monazite-(Nd) (NdPO₄) by GGA-PBEsol -> shear modulus (isotropic average) 60.4 GPa, polycrystalline elastic modulus E 156 GPa, isotropic Poisson ratio ν 0.290, second-order elastic constant C11 267 GPa, second-order elastic constant C12 72.1 GPa, second-order elastic constant C13 75.9 GPa [observed: shear modulus 63 GPa (polycrystal), Young's modulus 164 GPa (polycrystal)]
NiCeC₂ in Amm2 by PBE0 -> shear modulus (isotropic average) 93.7 GPa, polycrystalline elastic modulus E 232 GPa, isotropic Poisson ratio ν 0.239, second-order elastic constant C11 210 GPa, second-order elastic constant C12 80.8 GPa, second-order elastic constant C13 78.3 GPa
chalcopyrite GaAgSe₂ by r2SCANh -> shear modulus (isotropic average) 17.9 GPa, polycrystalline elastic modulus E 48.8 GPa, isotropic Poisson ratio ν 0.360, second-order elastic constant C11 77.8 GPa, second-order elastic constant C12 50.1 GPa, second-order elastic constant C13 50.4 GPa [observed: C11 80.1 GPa (inelastic neutron scattering), C12 51.6 GPa (inelastic neutron scattering), C13 52.6 GPa (inelastic neutron scattering)]
perovskite ScNdO₃ by rVV10 -> shear modulus (isotropic average) 82.3 GPa, polycrystalline elastic modulus E 211 GPa, isotropic Poisson ratio ν 0.283, second-order elastic constant C11 268 GPa, second-order elastic constant C12 108 GPa, second-order elastic constant C13 121 GPa
hcp Mg by r²SCAN -> shear modulus (isotropic average) 22.6 GPa, polycrystalline elastic modulus E 57.2 GPa, isotropic Poisson ratio ν 0.265, second-order elastic constant C11 72.3 GPa, second-order elastic constant C12 31.0 GPa, second-order elastic constant C13 21.2 GPa [observed: shear modulus 17 GPa (approximate engineering value), Young's modulus 44 GPa (tensile), Poisson's ratio 0.291 (293 K, isotropic aggregate), C11 59.7 GPa (experimental value quoted from the AIP Handbook), C12 26 GPa (hexagonal, single crystal), C13 20.8 GPa (hcp, single crystal, 298 K)]
TbB₄ in P4/mbm by optB86b-vdW -> shear modulus (isotropic average) 147 GPa, polycrystalline elastic modulus E 348 GPa, isotropic Poisson ratio ν 0.184, second-order elastic constant C11 449 GPa, second-order elastic constant C12 80.9 GPa, second-order elastic constant C13 38.8 GPa
CsCl-type TlBr in Pm3̄m by BLYP -> shear modulus (isotropic average) 3.96 GPa, polycrystalline elastic modulus E 11.0 GPa, isotropic Poisson ratio ν 0.383, second-order elastic constant C11 31.0 GPa, second-order elastic constant C12 7.9 GPa, second-order elastic constant C13 7.9 GPa [observed: shear modulus 8.8 GPa, Young's modulus 23 GPa, Poisson's ratio 0.32, C11 37.8 GPa (cubic, single crystal, 293 K), C12 14.58 GPa (cubic, single crystal, 298 K)]
melilite-type MgCa₂Si₂O₇ by LAK -> shear modulus (isotropic average) 42.8 GPa, polycrystalline elastic modulus E 112 GPa, isotropic Poisson ratio ν 0.314, second-order elastic constant C11 166 GPa, second-order elastic constant C12 90.5 GPa, second-order elastic constant C13 56.3 GPa [observed: C11 175 GPa (295 K, piezoelectric resonance), C13 66 GPa (295 K, piezoelectric resonance)]